DFT results

- B3 LiCl: DFT-PBEsol density 1.749 g/cm³, mean distance to the nearest neighbour 2.356 Å, lattice constant a 5.440 Å, mean distance from the Li site to its 4 nearest neighbours 2.356 Å; vs observed: LiCl (rock salt, Fm-3m): density 2.074 g/cm³ (300 K, X-ray density)
- SnGeSe2, sheet, +2% uniaxial strain along a shortest lattice vector, other dimensions held: hybrid DFT (HSE06) (remark: doubtful: the k-points may have missed a band edge, or a crossing of bands) calculated smallest direct gap 1.756 eV
- ordered PtS₀.₅Se₁.₅ (No. 6): PET-MAD-S 1.6 (machine-learned potential) (remark: doubtful: it includes the strain energy of another functional's geometry) energy relative to the P21/m order 3.740 meV/atom
- calcium zinc oxide CaZnO₂ (No. 156), ε_biax = -4.5% in the (112̄0) plane: DFT (r2SCAN) mean electronic relative permittivity 3.841, long-wavelength refractive index (mean over directions) 1.960
- Re1 Se3 Te1 W1 (No. 156), external pressure of 6 GPa: vdW-DF volume 21.8 Å³ per atom
- Sr2NbWO6 (P4/m), at 12 GPa: DFT (r2SCAN) volume 12.2 Å³ per atom
- bcc K: DFT-PBE density 0.881 g/cm³; vs observed: density 0.86 g/cm³ (cubic, 293 K)
- As1 Br6 Cs2 Cu1 (No. 123), external pressure of 1.5 GPa: PET-OMat-S (machine-learned potential) volume 30.4 Å³ per atom
- Br1 In2 P1 (No. 187): rev-vdW-DF2 formation energy -0.22 eV per atom
- CrVO4 (Cmcm), on the lattice of CrPO4: HSEsol largest spin moment on one atom 2.854 μB; vs observed: unstrained CrVO4 (Cmcm): ordered moment 2.1 μB (powder, for Cr, 4.2 K, low-resolution neutron diffraction)
- orthorhombic SiSe₂: rev-vdW-DF2 volume 27.7 Å³ per atom; vs observed: volume 28.25 Å³/atom (diffraction)
- yttrium indium aluminum nitride YInAlN₃ (No. 99): WC (remark: doubtful: the gap is so narrow that the bands may be crossed or inverted) calculated smallest direct gap 0.260 eV